C8H7IO (Cc): calculated and measured properties

### Volume
| source | value | notes |
|---|---|---|
| r2SCAN+rVV10 | 11.14 Å³/atom | calculated |
| experiment | 11.80 Å³/atom | 173 K, diffraction |